Ac2ZnCrO6 (P4/mmm) by r²SCAN+U → number of electrons in occupied 3d states per Zn atom 9.9, barycentre of the filled part of the Zn 3d band referenced to the valence band edge E$_v$ -4.90 eV, number of electrons in occupied 3d states per Cr atom 3.9, barycentre of the filled part of the Cr 3d band referenced to the valence band edge E$_v$ -3.57 eV, number of electrons in occupied 6d states per Ac atom 1.0, barycentre of the filled part of the Ac 6d band referenced to the valence band edge E$_v$ -3.55 eV
C$_{32}$H$_{36}$N$_2$O$_4$S$_2$ (No. 2) by r²SCAN+rVV10 → CBM effective mass 3.40 m0
Heusler Ru2NbGa (Fm-3m) by r²SCAN → mean Bader atomic volume of ruthenium 17.1 Å3, mean Bader atomic volume of niobium 12.2 Å3, mean Bader atomic volume of gallium 11.9 Å3
Cr1 Ga1 In2 O6 (No. 146) by r²SCAN+U → depth of the other spin channel's band edge below the valence band maximum 1.00 eV, conduction band edge splitting ΔE$_c$ between spin channels 0.09 eV
Bi1 O6 Sr1 Ta1 (No. 163) by r²SCAN → principal component of the electric field gradient at the oxygen site 7.54 ×10²¹ V/m², EFG asymmetry parameter η at the O site 0.28, magnitude of the O quadrupole coupling constant 4.67 MHz, highest O NQR frequency 1.38 MHz
NaGdTe4 (P4/nbm) by r²SCAN+rVV10 → energy above hull (E$_{hull}$) 17 meV atom⁻¹, crystal binding energy relative to isolated atoms 3.59 eV atom⁻¹, crystal density 6.22 g/cm^3, energy of formation including the spin-orbit interaction -1.013 eV atom⁻¹
Ag1 Cu2 In3 La3 (No. 189) by r²SCAN → N(E$_F$) 0.62 per eV per atom
C$_{38}$H$_{24}$Co$_2$N$_6$O$_{10}$ (No. 2) by r²SCAN+rVV10 → energy above hull (E$_{hull}$) 208 meV atom⁻¹, crystal binding energy relative to isolated atoms 5.45 eV atom⁻¹, crystal density 1.80 g/cm^3
Ag2 Y3 Zn1 (No. 123) by r²SCAN → R(450 nm) 37 %, R(550 nm) 48 %, R(633 nm) 54 %, R(650 nm) 54 %
As1 F6 Rb2 (No. 225) by r²SCAN → formation energy from the elements -2.59 eV atom⁻¹
C$_{12}$H$_{12}$Cl$_4$N$_2$Pd (No. 2) by r²SCAN+rVV10 → cell volume per atom 11.3 Å³/atom [observed: volume = 11.74 Å³/atom (193 K, diffraction)]
Ra2TeS (R-3m) by r²SCAN+rVV10 → formation energy from the elements -2.11 eV atom⁻¹
Co1 Mg30 Ni1 O32 (No. 123) by r²SCAN+U → μ_Ni -1.69 μB, μ_Co 2.61 μB
Eu1 O8 Rb1 W2 (No. 15) by r²SCAN shifted to the HSE06 gap → RI at 589 nm (29° from the c axis) 2.00, refractive index for 589 nm light polarised at an angle of 21° to the a-axis 2.04, real part of the refractive index at 589 nm with the electric field 17° off the b axis 2.06
Au1 La1 Ni1 Si2 (No. 119) by r²SCAN → cell volume per atom 17.9 Å³/atom
Cu1 In3 La2 (No. 25) by r²SCAN → mean Bader atomic volume of lanthanum 24.9 Å3, mean Bader atomic volume of copper 21.9 Å3, mean Bader atomic volume of indium 29.6 Å3